| Crystal | Symmetry | Case | Theory | Remark | Result | experiment |
|---|---|---|---|---|---|---|
| hexagonal Ta2Hf3Si | P63/mmc | - | MS2 | - | density of states within about 0.4 eV of the Fermi energy 0.802 states/eV per atom | - |
| orthorhombic FePt3Ni2 | Pmmm | (001) plane strained biaxially by +1.5% | DFT (PBE) | doubtful | density of states within about 0.4 eV of the Fermi energy 1.234 states/eV per atom; spin polarisation near the Fermi level -43.09 %; maximum site-projected spin moment 3.038 Bohr magnetons; E(ε) − E(0) 7.054 meV/atom | - |
| monoclinic TiHfCN | Pm | -0.8% [001] uniaxial strain | DFT (r2SCAN) | - | density of states within about 0.4 eV of the Fermi energy 0.287 states/eV per atom; E(ε) − E(0) 1.157 meV/atom; uniaxial stress (+ tensile, − compressive) -3.923 GPa | - |
| monoclinic NbRe3S4Se4 | Pm | - | AM05 | - | density of states within about 0.4 eV of the Fermi energy 0.219 states/eV per atom | - |
| rhombohedral HfZrH4 | R-3m | - | TPSS | - | density of states within about 0.4 eV of the Fermi energy 0.280 states/eV per atom | - |
| monoclinic Nb8As3P5 | Cm | (001) plane strained biaxially by +1% | DFT (r2SCAN) | doubtful: the average over energy may be far from the value at the Fermi level itself, and can even change the other way | density of states within about 0.4 eV of the Fermi energy 0.250 states/eV per atom | - |
| monoclinic Mo3ReS5Se3 | Pm | (001) plane strained biaxially by -1.5% | DFT (PBE) | doubtful: the cell may not be fully relaxed | density of states within about 0.4 eV of the Fermi energy 0.257 states/eV per atom | - |
| monoclinic W6C5 | C2/m | - | LAK | - | density of states within about 0.4 eV of the Fermi energy 0.308 states/eV per atom | - |
| cubic ThB12 | Fm-3m | - | DFT (LDA) | - | density of states within about 0.4 eV of the Fermi energy 0.133 states/eV per atom | - |
| hexagonal Ti2V2AlN3 | P63mc | under 4 GPa pressure | DFT (PBE) | - | density of states within about 0.4 eV of the Fermi energy 0.564 states/eV per atom | - |
| trigonal HfW3Mo2N6 | P-3m1 | (0001) plane strained biaxially by +2%, remaining dimensions unchanged | DFT (PBEsol) | - | density of states within about 0.4 eV of the Fermi energy 0.405 states/eV per atom; E(ε) − E(0) 18.66 meV/atom; mean biaxial stress (tension positive) 14.99 GPa | - |
| orthorhombic TaTi3Zn2Si2 | Fmm2 | - | DFT (PBEsol) | - | density of states within about 0.4 eV of the Fermi energy 0.660 states/eV per atom | - |
| rhombohedral CuCo2O4 | R3m | +3% strain along [0001], no Poisson relaxation | DFT (PBEsol) | - | density of states within about 0.4 eV of the Fermi energy 0.677 states/eV per atom; spin polarisation near the Fermi level -5.85 %; maximum site-projected spin moment 2.325 Bohr magnetons; E(ε) − E(0) 7.572 meV/atom; uniaxial stress (+ tensile, − compressive) 9.000 GPa | - |
| orthorhombic In2Ga | Fmmm | Fmm2-type ordering | DFT (PBEsol) | - | density of states within about 0.4 eV of the Fermi energy 0.426 states/eV per atom; total-energy difference E − E(ordered Fmmm) 0.012 meV/atom | - |
| VO2(R) | - | opposite spins on successive (110) layers | DFT (PBE) | - | density of states within about 0.4 eV of the Fermi energy 0.697 states/eV per atom; maximum site-projected spin moment 0.887 Bohr magnetons; energy difference E − EFM (reference initialized as FM) 73.86 meV per V atom | - |
| monoclinic Ti3CN2 | C2/m | - | BLYP | - | density of states within about 0.4 eV of the Fermi energy 0.363 states/eV per atom | - |
| FePO4-II | - | (001) plane strained biaxially by +1% | DFT (PBEsol) | doubtful: the average over energy may be far from the value at the Fermi level itself, and can even change the other way | density of states within about 0.4 eV of the Fermi energy 0.245 states/eV per atom; spin polarisation near the Fermi level -13.98 % | - |
| orthorhombic NbW3S8 | Pmm2 | (010) plane strained biaxially by +3.6% | rVV10 | - | density of states within about 0.4 eV of the Fermi energy 0.216 states/eV per atom | - |
| LiCuTi4S8 | F-43m | -1% uniaxial strain along [111] | GFN1-xTB (tight binding) | - | density of states within about 0.4 eV of the Fermi energy 0.920 states/eV per atom; E(ε) − E(0) 0.419 meV/atom; uniaxial stress (+ tensile, − compressive) -0.863 GPa | - |
| Cu2OSe | P3m1 | - | DFT (LDA) | - | density of states within about 0.4 eV of the Fermi energy 0.429 states/eV per atom | - |
| HfVSe4 | Pc | -0.75% biaxial strain in the (001) plane | DFT (LDA) | - | density of states within about 0.4 eV of the Fermi energy 0.450 states/eV per atom; spin polarisation near the Fermi level 68.75 %; maximum site-projected spin moment 1.355 Bohr magnetons | - |
| Pb2Si6C7Ge | P3m1 | on the lattice of Sn2Si6C7Ge | DFT (PBEsol) | - | density of states within about 0.4 eV of the Fermi energy 0.151 states/eV per atom | - |
| triclinic HFeSe2 | P-1 | under 6 GPa pressure | MS2 | - | density of states within about 0.4 eV of the Fermi energy 0.312 states/eV per atom | - |
| monoclinic Pt3Pd4NiSi8 | Pm | +3% strain along [100], no Poisson relaxation | DFT (LDA) | - | density of states within about 0.4 eV of the Fermi energy 0.263 states/eV per atom; uniaxial stress (+ tensile, − compressive) 8.047 GPa | - |
| hexagonal W3ReS8 | P-6m2 | - | GFN1-xTB (tight binding) | doubtful: it relaxed to a cell whose proportions differ from the given one's by over 8% | density of states within about 0.4 eV of the Fermi energy 0.194 states/eV per atom | - |
| orthorhombic Cr2MoO9 | Cmmm | - | DFT (PBE) | - | density of states within about 0.4 eV of the Fermi energy 0.360 states/eV per atom | - |
| monoclinic HfZr4NbN6 | Cm | (001) plane strained biaxially by -3% | optB86b-vdW | - | density of states within about 0.4 eV of the Fermi energy 0.321 states/eV per atom | - |
| orthorhombic Mn6Pt5Cu | Pmmm | - | DFT (PBEsol) | - | density of states within about 0.4 eV of the Fermi energy 0.550 states/eV per atom; spin polarisation near the Fermi level -22.82 %; maximum site-projected spin moment 3.968 Bohr magnetons | - |
| trigonal Cu9In2Sn | P-3m1 | - | DFT (r2SCAN) | - | density of states within about 0.4 eV of the Fermi energy 0.265 states/eV per atom | - |
| orthorhombic Ta2NbCN2 | Amm2 | - | revTPSS | - | density of states within about 0.4 eV of the Fermi energy 0.232 states/eV per atom | - |
| monoclinic GeSi5C5Sn | Pm | (001) plane strained biaxially by -1% | PBE+D3(BJ) | - | density of states within about 0.4 eV of the Fermi energy 0.116 states/eV per atom; E(ε) − E(0) 2.784 meV/atom; mean biaxial stress (tension positive) -3.343 GPa | - |
| hexagonal ZrFe6Ge6 | P6/mmm | ferromagnetic | DFT (PBEsol) | - | density of states within about 0.4 eV of the Fermi energy 0.911 states/eV per atom; spin polarisation near the Fermi level -23.03 %; maximum site-projected spin moment 1.816 Bohr magnetons | ZrFe6Ge6 (P6/mmm): ordered moment = 1.96 μB (for Fe, 2 K, powder neutron diffraction) |